DFT results

When tetragonal ordered TiZn0.5Cd0.5Mg2 in P4/mmm, tetragonal (superlattice with a 1 + 1 repeat) is calculated with GGA-PBEsol (remark: not the ground state; doubtful), the total magnetic moment per atom is 0.02 μB/atom.

When Ru<sub>2</sub>MnSb in P4/mmm is calculated with DFT-LDA, the total magnetic moment per atom is 0.97 μB/atom.

We ran DFT-LDA on CoMnSi in Pnma and found that its total magnetic moment per atom is 1.13 μB/atom.

When CsGdSeS in P2/m (1 + 1 superlattice) is calculated with HSE, the total magnetic moment per atom is 1.75 μB/atom.

We ran r²SCAN on Cu<sub>2</sub>NiCo in Imm2 and found that its total magnetic moment per atom is 0.57 μB/atom.

When GaNiPdPt in Pmmm is calculated with HISS, the total magnetic moment per atom is 0.24 μB/atom.

When GaCoFeMn in I-4m2 (superlattice period 3 + 3) is calculated with GGA-PBEsol (remark: doubtful), the total magnetic moment per atom is 0.80 μB/atom. Experiment gives GaCoFeMn (F-43m) a saturation moment per atom of 0.8 μB (5 K, SQUID magnetometry).

We ran GGA-PBEsol on CsHoSe<sub>2</sub> in R-3m and found that its total magnetic moment per atom is 1.00 μB/atom.

When Ni<sub>3</sub>Cu<sub>3</sub>Pt<sub>2</sub>Co<sub>4</sub> in Pmm2 (superlattice period 1 + 1) is calculated with DFT-LDA, the total magnetic moment per atom is 0.75 μB/atom.

When a sheet of FeCl2 (two layers, turned 180°, Cl over Cl) is calculated with HSEsol, the total magnetic moment per atom is 1.33 μB/atom.

We ran LAK on Co<sub>2</sub>Cr<sub>2</sub>SiGe in P-6m2 (superlattice period 3 + 3) and found that its total magnetic moment per atom is 1.07 μB/atom.

We ran MVS on PdNiCo<sub>8</sub> in Pmmm (superlattice period 1 + 1) and found that its total magnetic moment per atom is 1.56 μB/atom.

We ran r²SCAN on Pd<sub>3</sub>Co<sub>4</sub>Fe in I4/mmm and found that its total magnetic moment per atom is 1.44 μB/atom.

When TiHfBr<sub>3</sub>Cl<sub>3</sub> in P31m (superlattice period 1 + 1) is calculated with r2SCAN+D3(BJ) (remark: doubtful: the k-mesh, or the interpolation on it, may be too coarse), the total magnetic moment per atom is 0.07 μB/atom.

We ran vdW-DF-cx on Co<sub>3</sub>Ir<sub>2</sub> in I4/mmm and found that its total magnetic moment per atom is 0.65 μB/atom.

When CoPt<sub>2</sub>Mo in Cmcm is calculated with r²SCAN, the total magnetic moment per atom is 0.45 μB/atom.

When NiPt<sub>2</sub> in I4/mmm is calculated with WC, the total magnetic moment per atom is 0.45 μB/atom.

We ran GGA-PBEsol on WMoSn<sub>2</sub>O<sub>8</sub> in Imm2 (superlattice period 1 + 1) and found that its total magnetic moment per atom is 0.23 μB/atom.

We ran GGA-PBEsol on Sr2Ca2NiCo3 in Pm (2 + 2 superlattice) and found that its total magnetic moment per atom is 0.31 μB/atom.

We ran GGA-PBEsol on Rh<sub>2</sub>MnYLa in Pmmm (superlattice period 1 + 1) and found that its total magnetic moment per atom is 0.71 μB/atom.

We ran HSE on CdNi<sub>3</sub> in P6<sub>3</sub>/mmc (remark: doubtful: the cell isn't fully relaxed) and found that its total magnetic moment per atom is 0.53 μB/atom.

We ran r²SCAN on PdNi3 in P63/mmc and found that its total magnetic moment per atom is 0.63 μB/atom. Experiment gives Ni0.75Pd0.25 (alloy, Fm-3m) a saturation moment per atom of 0.59 μB.

We ran GGA-PBEsol on HfVSe4 in P-3m1 and found that its total magnetic moment per atom is 0.18 μB/atom.

When GaFeMn<sub>2</sub> in P4/mmm is calculated with HSE, the total magnetic moment per atom is 2.39 μB/atom. As measured, GaFeMn2 (tetragonal Heusler (D0_22-type), I4/mmm) has a saturation moment per atom of 0.1775 μB (5 K, magnetometry).

We ran r²SCAN on BiMnNi<sub>6</sub> in Fm-3m (superlattice period 1 + 1) and found that its total magnetic moment per atom is 0.77 μB/atom.

When GaAlFe<sub>2</sub>Co<sub>4</sub> in Pmmn (superlattice period 2 + 2) is calculated with GGA-PBEsol, the total magnetic moment per atom is 1.24 μB/atom.

When Ga<sub>2</sub>Co<sub>3</sub>Mn in Cmmm is calculated with LDA (VWN), the total magnetic moment per atom is 0.70 μB/atom.

We ran GGA-PBEsol on Ni<sub>2</sub>CoFeMn<sub>4</sub> in Pmmm (superlattice period 1 + 1) (remark: doubtful) and found that its total magnetic moment per atom is 0.51 μB/atom.

We ran GGA-PBEsol on Co8FeAg in P2/m (1 + 1 superlattice) and found that its total magnetic moment per atom is 1.57 μB/atom.

When MoWIr2Co4 in Amm2 (1 + 1 superlattice) is calculated with GGA-PBEsol, the total magnetic moment per atom is 0.16 μB/atom.

We ran v2-sregTM on MnCoRu4Sb2 in P4/mmm (2 + 2 superlattice) (remark: not the ground state) and found that its total magnetic moment per atom is 0.75 μB/atom.

We ran HISS on FeSrO<sub>2</sub> in Cmcm and found that its total magnetic moment per atom is 1.00 μB/atom.